DFT results

| formula | symmetry | method | average volume per atom [Å³ per atom] | experimental value |
|---|---|---|---|---|
| rock-salt HgTe | Fm-3m | DFT-PBE | 29.0 | HgTe (F-43m): volume 33.50 Å³/atom (diffraction) |